Calculated properties

compound & space group & system & method & remark & result & lab value \\
\hline
monoclinic InN6Sc2Y3 & Pm & +5.4% [100]/[010] shear strain & GGA-PBE & - & mean electron effective mass 0.25 electron masses & - \\
hexagonal Li6S4Zn & P6_3mc & - & PET-OMAD-S (machine-learned potential) & - & bulk modulus 40 GPa & - \\
cubic Co2Ta & Fd-3m & (111) biaxial strain, ε∥ = +1%, ε⊥ = 0 & DFT-LDA & - & density of states within about 0.2 eV of the Fermi level 1.475 states/eV per atom; spin polarisation near the Fermi level -12.58 %; largest spin moment on one atom 0.280 μB & - \\
cassiterite (O2Sn) & - & uniaxial strain ∥ [001]: -3% & GGA-PBEsol & - & volume 12.1 Å³ per atom & unstrained O2Sn (P42/mnm): volume 11.91 Å³/atom (diffraction) \\
trigonal AlN2Sc & P3m1 & uniaxial strain ∥ [0001]: +0.75% & DFT-LDA & - & calculated band gap 3.04 eV & - \\
Sr2ZrSnO6 & I4/m & -0.75% biaxial strain in the (001) plane & r2SCAN+rVV10 & - & calculated band gap 4.83 eV & - \\
cubic Te & Pm-3m & uniaxial strain ∥ [110]: -3% & r²SCAN & doubtful & energy relative to the unstrained cell 1.860 meV/atom & - \\
2H-GaP & - & - & PET-OMat-S (machine-learned potential) & - & volume 20.9 Å³ per atom & GaP (F-43m): volume 20.24 Å³/atom (diffraction) \\
Cu2InAlO4 & P2/m & +1.5% uniaxial strain along [010], other dimensions held & GGA-PBEsol & - & energy relative to the unstrained cell 1.462 meV/atom; uniaxial stress, positive in tension 3.030 GPa & - \\
trigonal Al4S2SeTe & P3m1 & - & rVV10 & - & bulk modulus 32 GPa & - \\
rhombohedral Al2MgO4 & R3m & - & GGA-PBEsol & - & formation energy -3.04 eV per atom & Al2MgO4 (spinel, Fd-3m): formation enthalpy -2300.3 kJ/mol (298 K, assessed for consistency with phase equilibria) \\
trigonal CHf2MoN2 & P3m1 & - & PBE+rVV10L & - & calculated band gap 0.00 eV & - \\
trigonal Ca2F6Sr & P-3m1 & - & HSE03 & - & calculated band gap 8.97 eV & - \\
rock-salt PbS & - & - & GGA-PBE & - & volume 27.0 Å³ per atom & volume 25.98 Å³/atom (200 K, diffraction) \\
cubic Laves phase Mg2Th & - & - & GGA-PBEsol & - & density of states within about 0.2 eV of the Fermi level 0.893 states/eV per atom; shear modulus (Hill average) 19.73 GPa; Young's modulus (Hill average) 52.64 GPa; elastic constant C11 88.90 GPa; elastic constant C12 34.79 GPa; elastic constant C44 15.94 GPa & - \\
argutite (GeO2) & - & - & DFT-LDA & - & calculated band gap 1.86 eV & band gap 4.68 eV (rutile, 10 K, optical absorption) \\
hexagonal BCIn & P-6m2 & - & GGA-PBE & - & volume 12.5 Å³ per atom & - \\
defect chalcopyrite Al2HgS4 & - & P = 2 GPa & GGA-PBEsol & - & volume 21.2 Å³ per atom & Al2HgS4 (I-4) at ambient pressure: volume 22.07 Å³/atom (diffraction) \\
trigonal AlGaN2 & P3m1 & (10-10)-plane biaxial strain: -1.6% & PET-MAD-S 1.6 (machine-learned potential) & - & volume 10.7 Å³ per atom & - \\
rhombohedral BiSbSe2Te & R3m & - & GW (G₀W₀@PBE) & - & calculated band gap 0.38 eV & BiSbSe2Te (phase not stated): band gap 0.3 eV (single crystal, approximate, bulk gap of topological insulator) \\
cubic Ni & Fm-3m & - & GGA-PBEsol & doubtful & net magnetic moment 0.66 μB per atom & saturation moment per atom 0.6 μB (bulk value) \\
1T-HfS2 & - & (0001)-plane biaxial strain: -2% & HSE03 & - & calculated band gap 1.27 eV & unstrained HfS2 (P-3m1): band gap 1.96 eV (indirect) \\
hcp Re & - & uniaxial strain ∥ [1-100]: -0.8% & DFT-LDA & doubtful & mean Fermi velocity 5.132 10⁵ m/s & - \\
CeYCo6B4 & P6/mmm & - & GGA-PBE & doubtful: it includes the strain energy of another functional's geometry & formation energy -0.48 eV per atom & - \\
monoclinic C2GeSi3 & Pm & - & GGA-PBE & - & density of states within about 0.4 eV of the Fermi level 0.126 states/eV per atom & - \\
Rb2MnSe2 & Ibam & +1.2% biaxial strain in the (100) plane & GGA-PBE & - & volume 34.8 Å³ per atom & unstrained Rb2MnSe2 (Ibam): volume 33.13 Å³/atom (diffraction) \\
trigonal Al2Fe6Si3Sn & P3m1 & - & PET-OMat-S (machine-learned potential) & - & volume 14.2 Å³ per atom & - \\
Hf3SnO8 & P-43m & - & DFT-LDA & - & calculated band gap 3.91 eV & - \\
hexagonal AgNa2O4Sb & P-6m2 & - & PBE+D4 & - & density of states within about 0.2 eV of the Fermi level 0.232 states/eV per atom & - \\
rhombohedral CrF12Na4Pt & R-3m & - & HSE & - & largest spin moment on one atom 1.644 μB & - \\
orthorhombic CoRu3 & Pmm2 & - & GGA-PBEsol & - & density 11.94 g/cm³; mean distance to the nearest neighbour 2.566 Å; lattice constant a 2.659 Å; lattice constant b 4.153 Å; lattice constant c 4.560 Å; mean distance from the Co site to its 12 nearest neighbours 2.604 Å & - \\
tetragonal Al3As2P & I-4m2 & - & GFN1-xTB (tight binding) & - & volume 21.5 Å³ per atom & - \\